Calculated properties

We ran DFT (PBE) on Ge2SiC [No. 156] (+1.5% biaxial strain parallel to (0001)) (remark: doubtful) and found that its DOS within ~0.2 eV of EF is 0.119 states/eV per atom. We ran DFT (PBEsol) on ordered W0.375Mo0.625N [No. 12] (uniaxial strain ε = -1% along [001]) and found that its DOS within ~0.4 eV of EF is 0.446 states/eV per atom, its E(ε) − E(0) is 1.512 meV per atom and its uniaxial stress (+ tensile, − compressive) is -5.181 GPa. We ran DFT-LDA on FeCoPtNi [Pmmm] (-1.2% biaxial strain in the (010) plane) and found that its net magnetic moment μ is 1.4 μB per atom. In the lab, unstrained Fe0.25Co0.25Ni0.25Pt0.25 (alloy, Fm-3m) shows a saturation moment per atom of 1.464 μB (magnetization isotherm at 50 K). We ran r2SCAN+rVV10 on WV3SeTe7 [No. 6] and found that its density is 7.487 g/cc, its average nearest-neighbor distance is 2.655 Å, its a-axis lattice constant is 6.346 Å, its b-axis lattice constant is 3.451 Å, its lattice parameter c is 13.26 Å and its interaxial angle β in the conventional cell is 90.02 deg. When 1T-TiSe2 (at 0.5 GPa) is calculated with DFT-LDA, the DOS within ~0.2 eV of EF is 0.320 states/eV per atom and the average vF is 4.592 10⁵ m/s. When Na3AgCr2O6 [No. 182] is calculated with PBE+U, the maximum site-projected spin moment is 2.950 Bohr magnetons. When ordered Sr0.5Ca0.5HfO3 [No. 121] (-3.6% biaxial strain in (001), no Poisson relaxation) is calculated with r2SCAN meta-GGA, the average nearest-neighbor distance is 2.120 Å, the shortest Hf–X distance (X in the first shell) is 2.022 Å and the maximum first-shell Hf–neighbour separation r_max is 2.063 Å. When MgCo2O3 [No. 156] is calculated with r2SCANh (remark: not the ground state), the net magnetic moment μ is 1.0 μB per atom. When Si5C3Ge2 [No. 160] (at 5 GPa) is calculated with GFN1-xTB (tight binding), the average volume per atom is 15 A^3/atom. When a free-standing 2D crystal of TaMo2S5Se is calculated with DFT (PBE), the DOS within ~0.2 eV of EF is 0.340 states/eV per atom. When beta-GaS [No. 194] (+4.5% biaxial strain parallel to (0001)) is calculated with DFT-LDA, the E(ε) − E(0) is 35.27 meV per atom and the mean in-plane stress σ∥ (positive = tensile) is 5.627 GPa. When CdZnTe2 [P3m1] (+0.75% uniaxial strain along [11-20]) is calculated with PET-MAD-S 1.6 (machine-learned potential), the softest optical mode frequency at q = 0 (negative if unstable) is 32.98 1/cm. When vacancy-ordered double perovskite Cs2SnBr6 is calculated with PET-OMat-S (machine-learned potential), the speed of sound (longitudinal, polycrystalline) is 1.800 km s⁻¹, the aggregate shear-wave velocity VS is 0.964 km s⁻¹ and the Debye temperature derived from elastic moduli is 93.85 K. When wurtzite AlAs is calculated with GLLB-SC (remark: doubtful: the k-points may have missed a band edge, or a crossing of bands), the calculated bandgap energy is 3.0 eV. Measurements on AlAs (zincblende, F-43m) find a band gap of 2.15 eV (300 K, indirect). We ran HSE06@PBE on ordered In0.4Ga0.6P0.6As0.4 [No. 8] and found that its calculated minimum direct energy gap is 1.152 eV. We ran DFT (PBE) on cubic K2TeCl6 [No. 225] and found that its average electron effective mass is 0.62 mₑ. We ran PBEsol+SOC on ordered Sc0.5Ga0.5N [No. 156] and found that its average electron effective mass is 0.21 mₑ. When orthorhombic tridymite (SiO2) [C2221] (+2% biaxial strain in the (001) plane) is calculated with DFT (PBE), the maximum first-shell O–neighbour separation r_max is 1.637 Å and the lattice strain perpendicular to the (001) planes is -0.026 %. We ran DFT (PBEsol) on ordered Sc0.75In0.25N [No. 123] and found that its softest optical mode frequency at q = 0 (negative if unstable) is 121.1 1/cm. When Pd2Si [Fm-3m] is calculated with SevenNet-0 (machine-learned potential), the speed of sound (longitudinal, polycrystalline) is 5.132 km s⁻¹, the aggregate shear-wave velocity VS is 2.270 km s⁻¹ and the Debye temperature derived from elastic moduli is 304.1 K. Experiment gives Pd2Si (P-62m) a Debye temperature of 337 K (calorimetric, low-temperature specific heat). When GaN (+0.5% biaxial strain parallel to (0001)) is calculated with DFT (PBEsol), the static dielectric constant ε0 is 11. Experiment gives unstrained GaN (wurtzite, P63mc) a static permittivity of 9. When ordered In0.375Ga0.25Al0.375P [No. 8] is calculated with r2SCAN meta-GGA, the harmonic mean of the directional hole effective masses is 0.286 mₑ. We ran DFT-LDA on Hf3SnO8 [No. 221] and found that its harmonic mean of the directional hole effective masses is 0.879 mₑ. We ran PET-MAD-S 1.6 (machine-learned potential) on 9R Li and found that its average volume per atom is 21 A^3/atom. Experimentally, it has a volume of 21.06 Å³/atom (20 K, diffraction). When LaYGa2O6 [P4/mmm] is calculated with r2SCAN meta-GGA, the elastic constant C33 is 357.9 GPa, the elastic constant C44 is 112.5 GPa, the νH is 0.265, the speed of sound (longitudinal, polycrystalline) is 7.226 km s⁻¹, the aggregate shear-wave velocity VS is 4.085 km s⁻¹ and the Debye temperature derived from elastic moduli is 603.0 K. We ran GLLB-SC on ordered ZnS0.75Te0.25 [No. 8] (at 4 GPa) and found that its average electron effective mass is 0.19 mₑ. We ran DFT (PBEsol) on Cd3SeTe2 [Cm] (Cm order with 39% unlike pairs) and found that its average volume per atom is 32 A^3/atom. When Mg2SnSiN4 [C2] (at 8 GPa) is calculated with MACE-MPA-0+D3(BJ) (machine-learned potential), the average volume per atom is 12 A^3/atom. We ran r2SCAN meta-GGA on BiSbSe3 [No. 12] (remark: doubtful: it includes the strain energy of another functional's geometry) and found that its enthalpy of formation is -0.3 eV per atom. When SnBi2Se2S [Imm2] (+1% uniaxial strain along [010], other dimensions held) is calculated with DFT (PBE), the average nearest-neighbor distance is 2.985 Å, the shortest Sn–X distance (X in the first shell) is 2.974 Å and the maximum first-shell Sn–neighbour separation r_max is 3.117 Å. When Be12Pt [I4/mmm] (+0.75% uniaxial strain along [001]) is calculated with DFT (PBE), the mean transverse strain ε_trans is -0.069 %. When Ta5NbC3 [No. 8] (-3% biaxial strain parallel to (100)) is calculated with PET-MAD-S 1.6 (machine-learned potential), the E(ε) − E(0) is 40.08 meV per atom and the mean in-plane stress σ∥ (positive = tensile) is -16.15 GPa.